Simulation summary

Th2AlH4 (thorium aluminum hydride) in I4/mcm, #140 was studied in r²SCAN, where its lattice parameter a equals 7.644 Å, its unit-cell parameter c equals 6.503 Å, its ρ equals 8.654 g/cm^3 and its mean nearest-neighbor separation equals 2.213 Å. In experiments on Th2AlH4 (I4/mcm), a = 7.632, c = 6.531 Å (AlTh2H4 type). rock-salt LaP in Fm-3m, #225 was studied in AM05, where its computed VBM–CBM gap equals 0.00 eV. Hf4SSe6Te in Pm, #6 ((001) biaxial strain, ε = +1.2%) was studied in PBE+D3(BJ), where its mean atomic volume equals 25.0 A^3/atom. Na2MgCd in P63/mmc was studied in GGA-PBEsol, where its mean density of states in a window of roughly ±0.2 eV centred on EF equals 0.506 states/eV per atom. Within GGA-PBE, rock-salt KBr in Fm-3m is found to have a computed Eg (direct) of 4.361 eV. When KBr (Fm-3m) is measured, the band gap is 7.5 eV (rock-salt, approximate). intermetallic CaZn2Cu3 in Cmmm, #65 was studied in SCAN (remark: doubtful: the k-mesh, or the interpolation on it, may be too coarse), where its mean density of states in a window of roughly ±0.2 eV centred on EF equals 0.438 states/eV per atom. ordered CdSe0.5Te0.5 in P-6m2, #187 was studied in optB86b-vdW, where its mean density of states in a window of roughly ±0.2 eV centred on EF equals 0.164 states/eV per atom and its average Fermi velocity equals 3.936 10⁵ m/s. Within SevenNet-0 (machine-learned potential), fergusonite NbYO4 (uniaxial strain ε = +1.5% along [001]) is found to have a mean atomic volume of 12.9 A^3/atom. When unstrained NbYO4 (C2/c) is measured, the volume is 12.22 Å³/atom (diffraction). Within GGA-PBEsol, MnFeCo3Ni3 in P-4m2 (+3.6% biaxial strain in the (001) plane, other dimensions held) is found to have a computed VBM–CBM gap of 0.00 eV. Within GGA-PBE, intermetallic Ir3Pt in Cmmm, #65 is found to have a mean density of states in a window of roughly ±0.2 eV centred on EF of 1.260 states/eV per atom. Within rev-vdW-DF2, WNbSe2Te2 in P3m1, #156 (uniaxial strain ε = +3.6% along [1-100]) is found to have a mean atomic volume of 24.1 A^3/atom. Ga3Li in Pm-3m (-1.6% biaxial strain in the (111) plane) was studied in GGA-PBE (remark: without LO-TO splitting), where its ω_max(Γ) equals 315 cm^-1. Rb4GaVF12 (rubidium gallium vanadium fluoride) in P-3m1, #164 (uniaxial strain ε = +3% along [0001]) was studied in HSE, where its computed VBM–CBM gap equals 2.89 eV. Within MACE-MPA-0 (machine-learned potential), CrFeO3 (chromium iron oxide) in R-3, #148 (uniaxial strain ε = +1.2% along [0001]) is found to have a mean atomic volume of 10.6 A^3/atom. Within PBE0, ScGaZnO4 (scandium gallium zinc oxide) in R3m, #160 is found to have a computed VBM–CBM gap of 4.89 eV. rhombohedral MoS2 (uniaxial strain ε = +2.4% along [11-20]) was studied in PBE+D3(BJ), where its average strain perpendicular to the loading direction equals -0.550 %. alpha-Ga2O3 (uniaxial strain ε = +0.75% along [1-100]) was studied in GGA-PBEsol, where its effective mass of electrons equals 0.22 m₀. As measured, Ga2O3 (alpha (corundum, rhombohedral), R-3c) has an electron mass of 0.316 m_e (film, along c, infrared ellipsometry). Within LDA, NdGeSi in Imma (-4.5% biaxial strain in the (001) plane) (remark: doubtful) is found to have a mean density of states in a window of roughly ±0.2 eV centred on EF of 3.879 states/eV per atom and a spin polarisation in the vicinity of the Fermi level of 88.77 %. beta-quartz SiO2 ((0001) biaxial strain, ε = +2%) was studied in GGA-PBEsol, where its E(ε) − E(0) equals 4.787 meV per atom and its mean in-plane stress σ∥ (positive = tensile) equals 2.821 GPa. LuAlO3 in R3c (+0.8% biaxial strain in the (0001) plane) was studied in rSCAN, where its harmonic mean of the directional hole effective masses equals 0.921 m₀. ordered WSe1.75Te0.25 in Cm, #8 was studied in PET-OMat-S+D3(BJ) (machine-learned potential), where its mean atomic volume equals 20.6 A^3/atom. MgCd2ZnO4 in Pmmm was studied in r²SCAN, where its effective mass of electrons equals 0.20 m₀. Within AM05, intermetallic Ru2FePb in Fm-3m, #225 is found to have a total magnetic moment per atom of 1.05 μ_B/atom. MgSc2O4 (magnesium scandium oxide) in I4/mmm, #139 was studied in MACE-MPA-0 (machine-learned potential), where its minimum optical phonon frequency ω_min at the Γ point (imaginary modes negative) equals -190.1 cm^-1.